Calculated properties

## Sb4SiSe2S6 in #160
HSE06 results
atomic volume: 27 Å^3/atom

## Zn4HgMgS6 in #156, neutral Li_i, vs. pure elements, 36 atoms/cell
PBEsol results
ΔE_f: 0.1 eV

## InAu4Pd(100) slab in #12, 17.4-Å-thick slab
PBEsol results
E_surf: 1.2 J m-2

## HfSe3 in #11
HSEsol results
calculated VBM–CBM gap: 0.7 eV
measured: optical gap 1.02 eV (ZrSe3 type, diffuse reflectance spectroscopy)

## chalcopyrite AlAgSe2, Fe_Al, on 1 of 8 sublattice sites
r2SCANh results
calculated max. energy gap near E_F: 1.646 eV
calculated HOMO-LUMO gap: 1.646 eV
total spin magnetic moment of the cell: 5 μ_B
highest spin moment of any atom: 3.825 μ_B
measured: undoped AlAgSe2 (I-42d): band gap 2.55 eV

## MgBa8 in #139
OFR2 results
N(E) within ~0.4 eV of E_F: 1.484 states/eV per atom

## Ge11Si in #146, neutral Si_i, 48-atom supercell
LDA results
calculated HOMO-LUMO gap: 0.000 eV

## LiNbO3-type TiMgO3 in #161, Ca_Ti, on 1 of 8 sublattice sites
r2SCANh results
calculated max. energy gap near E_F: 2.607 eV
calculated HOMO-LUMO gap: 1.593 eV
total spin magnetic moment of the cell: 2 μ_B
highest spin moment of any atom: 0.625 μ_B
measured: undoped TiMgO3 (R-3): band gap 3.7 eV (298 K)

## PdPt6Ir in #123, neutral V_Ir, vs. pure elements, 32 atoms/cell
r2SCAN results
ΔE_f: 0.1 eV

## TiSn7O16 in C2
HSE06 results
mixing energy relative to TiO2 and SnO2 in the Pbcn structure: 9.104 meV/atom

## Ir5Cr, (10-10) film, ~12 Å slab cut parallel to {11-20} of the hexagonal parent structure, with Co occupying the outermost Ir sites
PBEsol+DMFT results
calculated VBM–CBM gap: 0.0 eV

## monoclinic As2Te3, Be_As (6-fold site), on 1 of 12 sublattice sites
HSE06 results
remark: doubtful: it includes the strain energy of another functional's geometry
substitution energy E_sub: 0.2 eV

## GaCa5Ge2 in #140, Sn_Ga, on 1 of 4 sublattice sites
rMS-RPBEl results
remark: doubtful: it includes the strain energy of another functional's geometry
substitution energy E_sub: -1.2 eV

## AuPt6Cr in #123, neutral H_i, 32-atom supercell
r2SCAN-L results
N(E) within ~0.4 eV of E_F: 1.055 states/eV per atom
spin polarization near E_F: 27.03 %
total spin magnetic moment of the cell: 10.43 μ_B
highest spin moment of any atom: 2.659 μ_B

## AlRh4La2Ge3 in #115, neutral V_Al, 40-atom supercell
r2SCAN results
N(E) within ~0.4 eV of E_F: 0.593 states/eV per atom

## BiSbGa2O6 in #8
PBEsol results
one-third of the trace of the high-frequency dielectric tensor: 5.475
orientationally averaged refractive index in the long-wavelength limit: 2.340

## AlZnPdTi(110) slab in #216, 6.5-Å-thick slab
optB86b-vdW results
work function φ: 4.6 eV

## Ir4LaGe6(001) slab in #121, 4.5-Å-thick slab
PBEsol results
calculated VBM–CBM gap: 0.0 eV

## Zn4Ag3Pt(110) slab in #123, 8.2-Å-thick slab
r2SCAN results
work function φ: 4.6 eV

## Cr3WMo2C6 in P3m1, neutral C vacancy (site 4 of 6), 48-atom cell
r2SCAN results
average outward movement of the atoms coordinating the defect site: 0.033 angstrom
largest atomic shift in the host crystal: 0.076 angstrom

## CsRbBr2F2 in I4mm, K substituting for Rb, 1 in 5
DD-r2SCANH results
calculated max. energy gap near E_F: 5.766 eV
calculated HOMO-LUMO gap: 5.766 eV

## Pt4Ti4GeSi3 in #121, Pb_Si (site 2 of 2), on 1 of 6 sublattice sites
HISS results
calculated max. energy gap near E_F: 1.704 eV
calculated HOMO-LUMO gap: 1.704 eV

## GaNiTa in #107
PET-OMat-S (machine-learned potential) results
VRH shear modulus G: 61.69 GPa
E_Hill: 165.8 GPa
C11: 236.1 GPa
C12: 139.2 GPa
C13: 158.9 GPa
C33: 204.4 GPa

## IrScLiSb(110) slab in #216, 11.3-Å-thick slab
r2SCAN results
calculated VBM–CBM gap: 0.0 eV

## Pt2GaSi in P21/m
r2SCAN results
N(E) within ~0.4 eV of E_F: 0.216 states/eV per atom

## Pd3Te2(100) slab in #63, 5.8-Å-thick slab
r2SCAN results
work function φ: 4.6 eV

## CuRh in #141
rVV10 results
calculated VBM–CBM gap: 0.0 eV

## CuAu-ordered InCuS2 in #115, Ti_In, on 1 of 8 sublattice sites
r2SCAN results
lattice parameter along the a axis: 3.931 angstrom
c-axis lattice parameter: 5.435 angstrom
average distance from the dopant site to its 4 nearest neighbors: 2.368 angstrom
change in average atomic volume: -1.040 %

## AlZn5Cu6(010) slab in #65, 18.9-Å-thick slab
r2SCAN+rVV10 results
N(E) within ~0.2 eV of E_F: 0.256 states/eV per atom

## NaAuC2 in P4/mmm
r2SCAN results
calculated max. energy gap near E_F: 1.299 eV
calculated HOMO-LUMO gap: 1.299 eV

## K2Cr3O10 in P21/c
LDA results
calculated max. energy gap near E_F: 1.933 eV
calculated HOMO-LUMO gap: 1.933 eV

## La6GeTe3S2 in C2/m
PBEsol results
atomic volume: 29 Å^3/atom